Calculations on a free-standing 2D crystal of SnMgO₂ (isotropic in-plane strain of -2%) with r²SCAN yield a VBM depth below vacuum of 5.48 eV. Calculations on ScFeGe (space group P6̄2m) with PBEsol yield a net spin moment of 0.59 μB per atom. With PBE, we obtain for MnSn₂ (space group I4/mcm) (-0.5% strain applied along the [100] axis) an average DOS within approximately ±0.2 eV of the Fermi level of 0.548 states/eV per atom, a DOS spin polarization near EF of -26.23 %, a highest spin moment of any atom of 2.334 μB, an E_strain of 0.282 meV per atom and a σ (uniaxial, tension positive) of -0.746 GPa. As measured, unstrained MnSn2 (tetragonal, I4/mcm) has an ordered moment of 2.3 μB (for Mn, neutron diffraction). Calculations on Ta₂O₅ (space group Pbam) with PBE yield a V/N of 17.4 Å3/atom. Experiment gives Ta2O5 (Pmmm) a volume of 12.73 Å³/atom (diffraction). With PBE, we obtain for Cs₄TlNbBr₁₂ (space group R3̄m) (remark: doubtful) a reciprocal of the direction-averaged inverse hole effective mass of 1.688 m_e. Calculations on MoReTe4 (space group P-3m1) with PBE+D3(BJ) yield a net spin moment of 0.10 μB per atom. With MACE-MPA-0 (machine-learned potential), we obtain for Ga₂Al₂AsSb₃ (space group R3m) a lowest ω_opt(Γ) (< 0 if imaginary) of 40.73 cm^-1. Calculations on ZnMn (space group Pm3̄m) with PET-OMat-S (machine-learned potential) yield a V/N of 13.6 Å3/atom. Experimentally, it has a volume of 14.47 Å³/atom (diffraction). With TPSS, we obtain for In₄GaAsSb₄ (space group R3m) an average DOS within approximately ±0.2 eV of the Fermi level of 0.036 states/eV per atom. Calculations on GaAlO₃ (space group Cm) (biaxially strained by +2.25% in the (001) plane, cell otherwise fixed) with PBEsol yield an E_strain of 12.18 meV per atom and a direction-averaged in-plane stress σip (positive for tension) of 8.786 GPa. With PBEsol, we obtain for HfZrCN (space group P2₁/m) (+3.38% [100]/[010] shear strain) an average DOS within approximately ±0.2 eV of the Fermi level of 0.257 states/eV per atom, an E_strain of 8.035 meV per atom and a σ_shear of 6.327 GPa. Calculations on Ta₂V₃CN₄ (space group I4/mmm) with PET-MAD-S 1.6 (machine-learned potential) (remark: without LO-TO splitting) yield a highest optical phonon frequency at Γ of 756 cm^-1. Calculations on delta-NbN with LAK (remark: doubtful) yield a mean carrier speed at the Fermi energy of 8.217 10⁵ m/s. With PET-OMat-S (machine-learned potential), we obtain for MnFePtNi (space group Pmmm) a V/N of 12.9 Å3/atom. With HSE06@PBE, we obtain for zinc-blende BP (space group F-43m) (-1.5% uniaxial strain along [111]) a calculated Eg (direct) of 4.124 eV. Measurements on BP (F-43m) find a smallest direct gap of 4.25 eV (film, photo- and electroreflectance). Calculations on B2 LuAu (space group Pm-3m) with PET-MAD-S 1.6 (machine-learned potential) yield a K0 of 95 GPa. Calculations on W₃MoO₁₂ (space group Pmm2) (biaxially strained by -4.5% in the (001) plane) with HSE06@PBE yield a calculated E_gap of 1.89 eV. With LDA, we obtain for Zr₂SiGe (space group Pmn2₁) (biaxially strained by -2% in the (001) plane) an average DOS within approximately ±0.2 eV of the Fermi level of 0.255 states/eV per atom, an E_strain of 14.52 meV per atom and a direction-averaged in-plane stress σip (positive for tension) of -6.929 GPa. Calculations on La₂FeAlO₆ (space group P4/mmm) with PET-OMat-S (machine-learned potential) yield a Voigt–Reuss–Hill shear modulus of 108.9 GPa, a polycrystalline Young's modulus (Hill) of 254.5 GPa, an elastic tensor component C11 of 254.0 GPa, an elastic tensor component C12 of 65.31 GPa, an elastic tensor component C13 of 60.74 GPa and an elastic tensor component C33 of 270.6 GPa. Calculations on ZrHf₂N₄ (space group R3m) with PBEsol (remark: without LO-TO splitting) yield a highest optical phonon frequency at Γ of 795 cm^-1. With PBEsol, we obtain for Ba₃BPO₃ (space group P6₃/mmc) (biaxially strained by +2% in the (0001) plane, cell otherwise fixed) (remark: without LO-TO splitting) a highest optical phonon frequency at Γ of 1159 cm^-1. Calculations on GeSi₈C₃ (space group Cm) (-1% strain applied along the [001] axis) with PBE yield a cell length a of 9.725 Å, a b lattice parameter of 3.417 Å, a cell parameter along the c axis of 11.88 Å, a D_calc of 2.840 g cm⁻³, an average nearest-neighbor distance of 1.958 Å and a smallest first-neighbour distance of carbon of 1.604 Å. Calculations on In₂SSeTe (space group R3m) (constrained to the Sb₂SSeTe lattice) with PBE+D3(BJ) yield an average DOS within approximately ±0.2 eV of the Fermi level of 0.209 states/eV per atom. Calculations on Sn₃SiO₈ (space group C2/m) with LDA (VWN) yield an electron effective mass of 0.23 m_e. With MS2, we obtain for Cd₃Al₂Ge₃C₂ (space group P6̄m2) (external pressure of 3 GPa) an average DOS within approximately ±0.2 eV of the Fermi level of 0.446 states/eV per atom. With mBJ, we obtain for CdMnSe₂ (space group Pm) (biaxially strained by +3% in the (100) plane) a highest spin moment of any atom of 4.274 μB. With HSE06@PBE, we obtain for CdZnTe₂ (space group P3m1) (+1.6% axial strain along [11̄00] at fixed cross-section) a calculated Eg (direct) of 1.488 eV. With MACE-MPA-0 (machine-learned potential), we obtain for cinnabar-type HgTe (external pressure of 1 GPa) (remark: without LO-TO splitting) a highest optical phonon frequency at Γ of 164 cm^-1. When HgTe (zinc blende, F-43m) is measured, the highest zone-centre phonon is 116 cm⁻¹ (film, 1.5 K, resonant Raman scattering). Calculations on CaMg₉Co₂ (space group P6/mmm) with PBE yield an average DOS within approximately ±0.4 eV of the Fermi level of 0.758 states/eV per atom. Calculations on HfZr₂Ti₂N₅ (space group C2/m) (biaxially strained by -1% in the (001) plane) with PBE yield a V/N of 11.0 Å3/atom. Calculations on BaMn₂As₂ (space group I4/mmm) (external pressure of 20 GPa) with TPSS yield a calculated E_gap of 0.00 eV. Calculations on Pb₂BiNbO₆ (space group P4/mmm) (constrained to the Ba₂BiNbO₆ lattice) with revPBE yield an average DOS within approximately ±0.2 eV of the Fermi level of 0.119 states/eV per atom.